Calculated properties

With PBE, we obtain for indium orthotantalate [Cmmm] (+2% biaxial strain in the (100) plane, other dimensions held) a strain energy per atom of 12.19 meV/atom and an average in-plane stress (σ_xx + σ_yy)/2 (tensile > 0) of 7.650 GPa. With PET-MAD-S 1.6 (machine-learned potential), we obtain for CuSi₂Zr [P4/nmm] (-3% biaxial strain in the (001) plane, other dimensions held) a strain energy per atom of 29.27 meV/atom and an average in-plane stress (σ_xx + σ_yy)/2 (tensile > 0) of -10.98 GPa. Calculations on AsB₃GaN₃ [Cm] (at 3 GPa) with LDA (remark: doubtful) yield a hole conductivity effective mass (directional harmonic mean) of 0.391 m₀. Calculations on cubic BaZrO3 [Pm-3m] (-1.5% biaxial strain in the (001) plane) with PBE yield a minimum optical phonon frequency ω_min at the Γ point (imaginary modes negative) of 87.50 1/cm and an average high-frequency dielectric constant of 4.873. In the lab, unstrained BaZrO3 (Pm-3m) shows an electronic permittivity of 4. With r²SCAN+SOC, we obtain for a sheet of InGaTe2 (remark: doubtful) a CBM depth below vacuum of 3.82 eV. With LDA, we obtain for a two-dimensional crystal of ordered SnSe₀.₅S₀.₅ an average nearest-neighbour interatomic distance of 2.611 Å, a geometric thickness (center to center of the outermost atoms) of 2.771 Å, a lattice parameter a of 5.851 Å, a b of 5.857 Å and an average distance from the Sn site to its 5 nearest neighbors of 2.871 Å. Calculations on Ge₇SiSn₄ [P3m1] with GFN1-xTB (tight binding) yield an elastic stiffness c44 of 14.71 GPa. With rev-vdW-DF2, we obtain for ReNCl4 [I4] (+1.6% uniaxial strain along [001]) a strain energy per atom of 0.985 meV/atom and a uniaxial stress (tension positive) of 0.934 GPa. Calculations on Ba2FeTaO6 [P4/mmm] with MACE-MPA-0 (machine-learned potential) (remark: not the ground state) yield a bulk modulus of 141 GPa. Calculations on ordered W₀.₅Mo₀.₅S₂ [Cm] (-2.4% biaxial strain in the (100) plane) with r²SCAN+D3(BJ) yield a largest Mo–ligand distance in the first coordination shell of 2.391 Å and an out-of-plane strain normal to (100) of 1.280 %. Calculations on CrN₃VW [P3m1] with r2SCAN (remark: doubtful: the cells may be in different spin or electronic states, so their differences needn't come from the stated change) yield a density of 10.07 g/cm3, an average nearest-neighbour interatomic distance of 2.083 Å, a lattice parameter a of 2.788 Å and a c-axis length of 8.050 Å. Calculations on PtS₄Zr [P2/m] (-1.2% uniaxial strain along [010]) with HSE06@PBE yield a calculated smallest direct gap of 1.718 eV. Calculations on HfZrNb2O8 [Amm2] (+1% biaxial strain in the (001) plane) with r2SCAN yield a strain energy per atom of 3.874 meV/atom and an average in-plane stress (σ_xx + σ_yy)/2 (tensile > 0) of 5.932 GPa. With PBEsol, we obtain for C₃PbSi₂ [Imm2] (+2.4% uniaxial strain along [010]) a m_e* of 0.24 m₀. Calculations on platinum [Fm3̄m] with PBE+SOC yield an electronic DOS in a window of about ±0.2 eV centered on the Fermi energy of 1.571 states/eV per atom and an average v_F of 4.101 10⁵ m/s. With PBEsol, we obtain for chalcopyrite N₂NaP [I4̄2d] (remark: without LO-TO splitting) a highest phonon wavenumber at q = 0 (without LO–TO splitting) of 1085 1/cm. Calculations on hexagonal BaSe₃V (+2% biaxial strain in the (0001) plane) with PET-OMat-S (machine-learned potential) yield a cell volume per atom of 26.4 Å3/atom. In the lab, unstrained BaSe3V (P63/mmc) shows a volume of 24.87 Å³/atom (diffraction). Calculations on a sheet of ZrSnSe4 (+0.8% biaxial strain in its plane) with LDA yield an electronic DOS in a window of about ±0.2 eV centered on the Fermi energy of 0.208 states/eV per atom, a strain energy per atom of 1.143 meV/atom and an average in-plane stress (tensile positive) of 0.587 N/m. Calculations on ordered NiGe₀.₅Si₀.₅ [Pmm2] with PBE yield an electronic DOS in a window of about ±0.2 eV centered on the Fermi energy of 0.322 states/eV per atom and an average v_F of 5.710 10⁵ m/s. With vdW-DF-cx, we obtain for NaBiO2 [P4mm] (remark: doubtful: it includes the strain energy of another functional's geometry) a ΔE_f of -1.29 eV/atom. With PET-MAD-S 1.6 (machine-learned potential), we obtain for Ga₂GeMgN₄ [Pmm2] a minimum optical phonon frequency ω_min at the Γ point (imaginary modes negative) of 144.0 1/cm. With LDA, we obtain for AlMo₄Se₈ [F4̄3m] an electronic DOS in a window of about ±0.4 eV centered on the Fermi energy of 0.390 states/eV per atom and a max. atomic spin moment m_s of 0.003 μ_B. Calculations on cesium monoxide [Pnma] with HSE06 yield a calculated smallest direct gap of 2.796 eV. In the lab, Cs2O (R-3m) shows a smallest direct gap of 2.2 eV (powder, 4.2 K, optical absorption). With optB88-vdW, we obtain for ordered MoS₁.₇₅Se₀.₂₅ [P3m1] a calculated smallest direct gap of 1.259 eV.